With HISS, we obtain for CdZnSn2O6 (#146) a calculated lowest direct band-gap energy E_dir of 4.344 eV.
With HSE, we obtain for CdZnSeTe (R3m) (+0.8% biaxial strain in the (10-10) plane) a calculated lowest direct band-gap energy E_dir of 1.528 eV.
Calculations on Ba2AgAs (#225) with HSE yield a calculated lowest direct band-gap energy E_dir of 0.865 eV and a hole effective mass (harmonic mean over directions) of 0.257 m0.
With TASK, we obtain for r-BN (R3m) (at 3 GPa) a calculated lowest direct band-gap energy E_dir of 6.361 eV. Measurements on BN (hexagonal (h-BN), P63/mmc) find a smallest direct gap of 6.45 eV (film, doped, 300 K, photocurrent excitation spectroscopy).